Q: What does HSE06 hybrid DFT give for Cs2MnS2 (space group Ibam, No. 72)?
A: The calculated band gap is 3.40 eV.

Q: What does HSE06 hybrid DFT give for V5S8 (pentavanadium octasulfide) (space group C2/m, No. 12)?
A: The calculated band gap is 0.98 eV.

Task: estimate the GW (G0W0 from HSE06) result for ordered Ga0.5Al0.5Sb (space group R3m, No. 160).
Answer: calculated band gap 1.25 eV

Task: estimate the HSE06 hybrid DFT result for Sr2GeSe4 (space group Ama2, No. 40).
Answer: calculated band gap 2.75 eV
In the lab, it shows a band gap of 2.0 eV (optical).

Q: What does HSE06 hybrid DFT give for MnTi2S6 (space group P-3m1, No. 164)?
A: The calculated band gap is 0.69 eV.

Task: estimate the HSE06 hybrid DFT result for Ag2PS3 (silver hexathiohypodiphosphate) (space group P2_12_12_1, No. 19).
Answer: calculated band gap 2.66 eV

Q: What does HSE06 hybrid DFT give for Sb3Te2Se (space group P-3m1, No. 164)?
A: The calculated band gap is 0.00 eV.

Task: estimate the HSE06 hybrid DFT result for CaAs3 (space group P-1, No. 2).
Answer: calculated band gap 0.00 eV
When CaAs3 (P-1) is measured, the band gap is 0.16 eV (triclinic CaP3-family structure, single crystal, 10 K, ARPES).

Task: estimate the HSE06 hybrid DFT result for MgAl2Se2S2 (space group R-3m, No. 166).
Answer: calculated band gap 3.24 eV

Task: estimate the GGA-PBEsol result for Cr23C6 (space group Fm-3m, No. 225).
Answer: calculated band gap 0.00 eV
In experiments on it, the band gap is 0 eV (metallic, no gap).

Task: estimate the HSE06 hybrid DFT result for Bi2MgTiO6 (bismuth magnesium titanate) (space group R3, No. 146).
Answer: calculated band gap 3.91 eV

Task: estimate the HSE06 hybrid DFT result for KLiBeH4 (space group Pnma, No. 62).
Answer: calculated band gap 5.23 eV

Q: What does r2SCAN meta-GGA give for Na4VO4 (space group P-1, No. 2)?
A: The calculated band gap is 0.58 eV.

Q: What does r2SCAN+U+rVV10 give for CrF5 (chromium(V) fluoride) (space group Pbcm, No. 57)?
A: The calculated band gap is 1.08 eV.

Task: estimate the HSE06 hybrid DFT result for Ag2CdSnTe4 (space group I-42m, No. 121).
Answer: calculated band gap 0.58 eV

Task: estimate the HSE06 hybrid DFT result for LiTb2RuO6 (space group P2_1/c, No. 14) (remark: 4f levels left out).
Answer: calculated band gap 2.54 eV